First-principles data

- ReSeS (space group F-43m): r²SCAN+rVV10 volume 18.7 Å^3/atom
- NbIrSr2O6 (space group P21/c, #14): r2SCAN volume 12.6 Å^3/atom
- CuPS3 (space group C222, #21): HSEsol magnetization M 0.00 μ_B/atom
- BaSi3 (space group I4/mmm, #139): r2SCAN density 4.12 g/cm^3, formation energy with respect to competing phases 161 meV per atom, cohesive energy 4.19 eV per atom, density of states at the Fermi energy 0.32 per eV per atom
- AlZnZr (space group Imma, #74): r2SCAN density 5.97 g/cm^3, formation energy with respect to competing phases -5 meV per atom, cohesive energy 4.10 eV per atom, density of states at the Fermi energy 0.48 per eV per atom
- NiCrO5P (space group C2/c, #15): r²SCAN+U density 4.30 g/cm^3, formation energy with respect to competing phases -21 meV per atom
- CaTiO3 (space group R-3): PBE density 3.64 g/cm^3, formation energy with respect to competing phases 27 meV per atom, cohesive energy 6.43 eV per atom [expt.: CaTiO3 (perovskite, Pnma): density = 4.03 g/cm³ (293 K)]
- AgKO2 (space group Cmcm, #63): r2SCAN (remark: the crystal is unstable) decomposition energy per O2 released 0.81 eV per molecule
- Fe5O8 (space group F-43m, #216): r²SCAN+U largest atom-resolved magnetic moment 3.83 μB, magnetic polarization J 1.11 T, absolute DOS spin polarization at EF 100 %, energy gain of the FM state over the most stable alternative spin configuration -126 meV per magnetic atom
- Au2K2P2Se6 (space group C2/m, #12): HSE06 calculated minimum direct band gap 1.87 eV [expt.: band gap = 1.93 eV (powder, 295 K, diffuse reflectance absorption edge)]
- CrK2Cl4 (space group Cmce, #64): r²SCAN+U+rVV10 (remark: the magnetic order is undecided) magnetization M 0.57 μ_B/atom
- Na3B5O9 (space group P1, #1): r2SCAN calculated band-gap energy 4.59 eV
- LuO2H (space group Pnma, #62): HSE06 formation energy -2.55 eV per atom
- CoFeMgY (space group Pmma, #51): r2SCAN magnetization M 0.00 μ_B/atom
- Er2Yb3Mg4 (space group I4mm): PBE density 6.09 g/cm^3, formation energy with respect to competing phases 16 meV per atom, density of states at the Fermi energy 1.24 per eV per atom
- PdAg2Br3Cl3 (space group P31m, #157): r2SCAN calculated band-gap energy 0.26 eV